Al1 Ga2 N3 in I-4m2, No. 119, -1.6% uniaxial deformation along [110] / DFT-PBEsol / volume 11.0 Å³ per atom
C1 Sn2 in Fm-3m, No. 225 / DFT-PBEsol / volume 20.4 Å³ per atom
As3 B1 In4 Sb2 in R3m, No. 160 / SG4 / volume 27.6 Å³ per atom
L12 AgCu3 in Pm-3m / DFT-PBEsol / volume 12.7 Å³ per atom
As1 B3 N2 in P3m1, No. 156, at 6 gigapascals / DFT-r2SCAN / volume 8.1 Å³ per atom
Ag1 Ga1 Mg1 Te3 in Cm, No. 8 / vdW-DF / volume 34.5 Å³ per atom
cadmium(II) selenide (CdSe) in Fm-3m, No. 225 / DFT-r2SCAN / volume 23.0 Å³ per atom; vs measured: CdSe (P63mc): volume = 28.05 Å³/atom (diffraction)
Mn1 Pt8 in I4/mmm, No. 139 / HSEsol (remark: doubtful) / volume 14.7 Å³ per atom
Al1 As3 Ga2 in P3m1, No. 156, +3.6% equibiaxial strain in (0001) / DFT-HSE06 / volume 24.3 Å³ per atom
Hg1 Mn1 O2 Se2 Sr2 in Cm, No. 8 / HSEsol / volume 21.8 Å³ per atom
Ag1 Cu1 Hg1 Se4 Si1 in I-4, No. 82 / SCAN+rVV10 / volume 23.6 Å³ per atom
YMnAl2 in Cmcm / DFT-HSE06 / volume 20.0 Å³ per atom
Ag1 Te2 Y1 in C2/m, No. 12 / PET-OMAD-S (machine-learned potential) / volume 27.3 Å³ per atom
Ga4 Lu1 Ti2 in I4/mmm, No. 139, +1.2% uniaxial deformation along [001] / DFT-r2SCAN / volume 17.3 Å³ per atom
Lu2BiAsO8 in C2, +2.4% biaxial strain in the (001) plane / DFT-PBEsol (remark: doubtful: the cells may differ in a second way, such as a distortion that only some of them made, so their differences needn't come from the stated change) / volume 12.2 Å³ per atom
tin dibromide (SnBr2) in C2/m, No. 12, at 4 gigapascals / rVV10 / volume 28.4 Å³ per atom
B2 Rh3 Sc1 in P6/mmm, No. 191 / PET-MAD-S 1.6 (machine-learned potential) / volume 12.5 Å³ per atom
Cu1 O4 Sr2 in I4/mmm, No. 139, at 16 gigapascals / DFT-HSE06 / volume 11.7 Å³ per atom
Ga2AlN2Sb in P3m1 / DFT-HSE06 / volume 16.2 Å³ per atom
Al4 As3 Sb1 in Pmm2, No. 25, -0.5% equibiaxial strain in (001) / MS1 / volume 24.6 Å³ per atom
zincblende SiGe in F-43m, No. 216, +2.4% uniaxial deformation along [001] / MS2 / volume 21.6 Å³ per atom
As1 Ge1 La2 Pd2 in P-6m2, No. 187, at 4 gigapascals / DFT-PBEsol / volume 21.1 Å³ per atom
Cd3 Mg1 Se1 Te3 in P3m1, No. 156, -1.5% uniaxial deformation along [11-20] / HSEsol / volume 32.0 Å³ per atom
Na2PbI4 in Cmmm, +2.4% biaxial strain in the (001) plane / PET-OMat-S (machine-learned potential) / volume 42.2 Å³ per atom
Cd1 Se2 Te3 Zn4 in R3m, No. 160, -2% uniaxial deformation along [1-100] / r2SCAN+D4 / volume 26.8 Å³ per atom
Al7 P6 Sb1 in R3m, No. 160 / GFN1-xTB (tight binding) / volume 21.9 Å³ per atom
Cs2 O2 Zn1 in I4/mmm, No. 139 / DFT-r2SCAN / volume 27.0 Å³ per atom
HP3-silicon(IV) sulfide, +0.8% equibiaxial strain in (001) / DFT (LDA) / volume 20.6 Å³ per atom; vs measured: unstrained SiS2 (I-42d): volume = 21.34 Å³/atom (diffraction)
NaAgAlF6 in C2 / DFT-PBEsol / volume 13.5 Å³ per atom
zincblende mercury(II) sulfide / BLYP / volume 29.1 Å³ per atom; vs measured: volume = 25.05 Å³/atom (diffraction)
HfRuCuSi2 in I-4m2, +2.25% biaxial strain in the (001) plane / DFT-HSE06 / volume 14.8 Å³ per atom
SnHfO3 in R3m / DFT-r2SCAN / volume 14.4 Å³ per atom